When Cr2 Nb1 Ta1 V2 (P-4m2) (superlattice period 2 + 2) is calculated with DFT-PBEsol, the volume is 14.1 Å^3/atom.
We ran DFT-PBEsol on La2Y2Mg2AlGa (Pma2) (2 + 2 superlattice) and found that its DOS near E_F (about ±0.4 eV) is 0.787 states/eV per atom.
When Hf1 Pd3 (Pm-3m) is calculated with PET-OMat-S (machine-learned potential), the E_f is -0.87 eV atom⁻¹. Experiment gives Hf1 Pd3 (P63/mmc) a formation enthalpy of -354 kJ/mol, or -0.917 eV per atom.
We ran DFT-PBEsol on Ag1 Al1 Co2 (P4/mmm) and found that its volume is 12.5 Å^3/atom.
When CoPdB2 (P21/c) (2 + 2 superlattice) is calculated with DFT-PBEsol, the mean bond length at the Co site for 7-fold coordination is 2.183 Å and the mean bond length at the Pd site for 7-fold coordination is 2.267 Å.
We ran hybrid DFT (HSE06) on Nb1 Ta1 (R-3m) and found that its calculated band gap is 0.00 eV.
When Bi1 O2 Y2 (I4/mmm) is calculated with hybrid DFT (HSE06), the DOS near E_F (about ±0.4 eV) is 0.101 states/eV per atom.
We ran DFT-PBEsol on Co2 Mo1 Pt4 W1 (C2/m) (superlattice period 2 + 2) and found that its calculated band gap is 0.00 eV.
We ran SCAN on rhombohedral KNbO3 (R3m) and found that its average electron effective mass is 0.95 m₀.
When Co4 Ni1 Pt1 (P2_1/m) (superlattice period 4 + 4) is calculated with EAM (force field), the incompressibility is 185 GPa.
When Pd6 S1 Se1 (Amm2) (superlattice period 1 + 1) is calculated with hybrid DFT (HSE06), the volume is 16.1 Å^3/atom.
When Al1 Os4 (I4/m) is calculated with DFT (LDA) (remark: doubtful: it includes the strain energy of another functional's geometry), the E_f is 0.09 eV atom⁻¹.
When Co1 Ru3 Sc2 (R-3m) is calculated with hybrid DFT (HSE06) (remark: doubtful: the cells may be in different spin or electronic states, so their differences needn't come from the stated change), the magnetic moment per atom is 0.08 μ_B/atom.
When Co3 Ni3 Pt2 (Pmmn) (superlattice period 2 + 2) is calculated with EAM (force field), the polycrystalline shear modulus in the Voigt-Reuss-Hill approximation is 60.26 GPa, the Young's modulus (Voigt–Reuss–Hill average) is 164.3 GPa, the Voigt-Reuss-Hill Poisson ratio ν_VRH is 0.363, the polycrystalline P-wave velocity is 4.604 km s⁻¹, the transverse sound velocity v_t of the polycrystalline aggregate is 2.135 km s⁻¹ and the Debye temperature derived from elastic moduli is 315.6 K.
When Mg2 S1 Se1 (Pca2_1) (superlattice period 2 + 2) is calculated with DFT-PBEsol, the volume is 24.2 Å^3/atom.
When C2 Mg1 N4 Zn1 (R-3m) (superlattice period 1 + 1) is calculated with hybrid DFT (HSE06), the theoretical density is 3.248 g/cm^3, the mean nearest-neighbour distance is 1.465 Å, the lattice parameter a is 3.270 Å, the c is 28.11 Å, the mean bond length at the Mg site for 6-fold coordination is 2.198 Å and the mean bond length at the Zn site for 6-fold coordination is 2.193 Å.